PET-OMAD-S+D3(BJ) (machine-learned potential) run on cubic cesium lead iodide finished: Hill shear modulus = 7.63 GPa, Hill Young's modulus E_H = 19.93 GPa, single-crystal elastic constant C11 = 49.57 GPa, single-crystal elastic constant C12 = 0.92 GPa, single-crystal elastic constant C44 = 2.56 GPa, polycrystalline Poisson's ratio ν (Hill average) = 0.306
r²SCAN run on MnGe3SSe3 [R3m, No. 160] finished: total magnetic moment per atom = 0.62 μ_B/atom
PBE+U run on cesium magnesium fluoride (CsMgF3) [Pm-3m, No. 221] finished: calculated E_gap = 6.70 eV
GW (G0W0 from PBE) run on MgZnO2 [R-3m], +2.4% uniaxial strain along [0001], other dimensions held finished: calculated E_gap = 3.92 eV [expt.: MgZnO2 (alloy, P63mc): band gap = 4.5 eV (film)]
HSEsol run on chromium aluminum niobium selenide Cr2AlNbSe6 [R3, No. 146] finished: total magnetic moment per atom = 0.40 μ_B/atom
PBE+D3(BJ) run on NbWSSe3 [P3m1], -1% biaxial strain in the (0001) plane finished: relative change in the (0001) interplanar spacing = 0.355 %
HSE run on tungsten trioxide (WO3) [P21/c, No. 14] finished: calculated E_gap = 2.56 eV [expt.: WO3 (phase not stated): band gap = 2.6 eV (direct)]
r²SCAN+rVV10 run on SnS [Pmn21] (remark: doubtful: it relaxed to a cell whose proportions differ from the given one's by over 8%) finished: maximum zone-centre vibrational frequency of the computational cell = 266.3 cm⁻¹
SCAN run on barium tin zirconium oxide Ba2SnZrO6 [P4/mmm, No. 123] (remark: doubtful: it includes the strain energy of another functional's geometry) finished: formation energy = -3.10 eV per atom
PET-OMat-S (machine-learned potential) run on Ni2SSe [P4mm, No. 99] (remark: doubtful: it includes the strain energy of another functional's geometry) finished: formation energy = -0.25 eV per atom
GLLB-SC run on gallium aluminum oxide GaAl3O6 [Cm, No. 8], +1.6% uniaxial strain along [001] finished: m_e* = 0.40 m0
HSE run on LaPbAlTiO6 [P42/mmc, No. 131], -1% biaxial strain in the (001) plane finished: calculated E_gap = 3.36 eV